DFT results

## Tl2AsBi (space group I-42d)
SevenNet-0 (machine-learned potential) results
K0: 31 GPa

## FeHf5Mn4 (space group No. 123)
GGA-PBEsol results
K0: 171 GPa

## AgAuK2Te2 (space group No. 187)
GGA-PBEsol results
K0: 30 GPa

## CuS2Tl (space group No. 115)
MACE-MPA-0 (machine-learned potential) results
K0: 52 GPa

## C24H15F6O8PSe8 (space group No. 2)
SevenNet-l3i5+D3(BJ) (machine-learned potential) results
K0: 13 GPa

## AlMo5W4 (space group No. 123)
PET-OMAD-S (machine-learned potential) results
K0: 249 GPa

## ordered PbS0.5Se0.5 (space group No. 160)
r²SCAN+rVV10 results
K0: 37 GPa

## NNbTi (space group No. 129), cell parameters taken from ZrNbN
PET-OMat-S (machine-learned potential) results
K0: 123 GPa

## CoPSe (space group No. 198)
GGA-PBEsol results
K0: 160 GPa

## ordered AlP0.625As0.375 (space group No. 6)
GGA-PBEsol results
K0: 81 GPa

## NbSi2 (space group No. 191)
GGA-PBEsol results
K0: 167 GPa
measured: NbSi2 (P6222): bulk modulus 191.5 GPa (single crystal, resonant ultrasound spectroscopy)

## AsIn4NP2 (space group No. 5)
PET-OMat-S (machine-learned potential) results
K0: 64 GPa

## AlNi3 (space group No. 139)
r2SCAN meta-GGA results
K0: 202 GPa
measured: AlNi3 (γ', Pm-3m): bulk modulus 174.3 GPa

## LiPtVZn (space group No. 216)
DFT-LDA results
K0: 169 GPa

## Mo2Nb3Ru (space group No. 65)
PET-OMAD-S (machine-learned potential) results
K0: 216 GPa

## BLuPRu2 (space group No. 63)
GGA-PBEsol results
K0: 204 GPa

## Al6MoO12 (space group R-3)
r2SCAN meta-GGA results
K0: 239 GPa

## Ag2AlTi (space group No. 225)
HSE06 hybrid DFT results
K0: 123 GPa

## AgGaS2 (space group R-3m)
GGA-PBEsol results
K0: 73 GPa
measured: AgGaS2 (I-42d): bulk modulus 60 GPa (give or take 8, by high-pressure x-ray diffraction)

## AuCaLaSSe2 (space group No. 63)
r2SCAN meta-GGA results
K0: 53 GPa

## Fe4Ni5Pd4 (space group No. 87)
EAM (force field) results
K0: 150 GPa

## C5Si4V (space group No. 160)
MACE-MPA-0 (machine-learned potential) results
K0: 200 GPa

## CdGeO6Te (space group No. 149)
GGA-PBEsol results
K0: 131 GPa

## ordered Ga0.25Al0.75P0.75As0.25 (space group No. 160)
GGA-PBEsol results
K0: 83 GPa